Computed values

PBE0@PBE predicts that ordered Ba0.5Sr0.5Hf0.5Zr0.5O3 (P4/nmm, No. 129) (+1.5% shear strain between [001] and [110]) has a calculated Eg of 5.9 eV.
HSE predicts that Rb2P3 (Fmmm, No. 69) (on the lattice of Rb2As3) has a calculated Eg of 1.4 eV.
SCAN gives ordered In0.5Ga0.5As0.5P0.5 (Cm, No. 8) a calculated Eg of 0.4 eV.
HSEsol predicts that ordered In0.25Ga0.75As0.5Sb0.5 (P3m1, No. 156) has a calculated Eg of 0.0 eV.
GGA-PBEsol gives SnGeSi4 (Imm2, No. 44) (-2.25% biaxial strain in the (001) plane, other dimensions held) a calculated Eg of 0.2 eV.
LDA (VWN) predicts that CrBr2 (chromium dibromide) (P42/mnm, No. 136) has a calculated Eg of 0.0 eV.
DFT-LDA predicts that luzonite-type In0.25Ga0.75As (remark: doubtful: the gap is so narrow that the bands may be crossed or inverted) has a calculated Eg of 0.1 eV. Measurements on In0.25Ga0.75As (alloy, F-43m) find a band gap of 1.18 eV (film, strained on GaAs, optical measurement).
GGA-PBEsol predicts that MnRh2Ge (Fm-3m, No. 225) (on the lattice of MnCo2Ge) has a calculated Eg of 0.0 eV.
GGA-PBEsol gives Pb2AlTaO6 (P4/mmm, No. 123) a calculated Eg of 1.4 eV.
revPBE predicts that BaPdZnAs2 (C2/m, No. 12) (+2.4% biaxial strain in the (001) plane) has a calculated Eg of 0.0 eV.
HSE gives B1 lithium chloride (+1% biaxial strain in the (001) plane) a calculated Eg of 7.9 eV. In the lab, unstrained LiCl (Fm-3m) shows a band gap of 9.5 eV (approximate, exciton absorption not clearly separated, optical absorption).
GW (G₀W₀@PBE) gives ordered W0.5Mo0.5SSe (Pm, No. 6) (-3% biaxial strain in the (001) plane) (remark: doubtful) a calculated Eg of 1.2 eV. When W0.5Mo0.5SSe (alloy, P63/mmc) is measured, the optical gap is 1.74 eV (nanostructure, UV-Vis absorbance).
DFT-LDA gives CdSnO2 (P4mm, No. 99) a calculated Eg of 0.3 eV.
HSE06@PBE predicts that cubic Ba2BiSbO6 has a calculated Eg of 2.6 eV.
DFT-LDA predicts that SnMoS2Se2 (P3m1, No. 156) (-0.8% biaxial strain in the (0001) plane) has a calculated Eg of 0.0 eV.
DFT-LDA gives ordered Ga0.75Al0.25N (P3m1, No. 156) a calculated Eg of 2.3 eV. In the lab, Ga0.75Al0.25N (alloy, amorphous) shows an optical gap of 4.1 eV (film, from transmission cutoff near 300 nm, UV-visible transmission).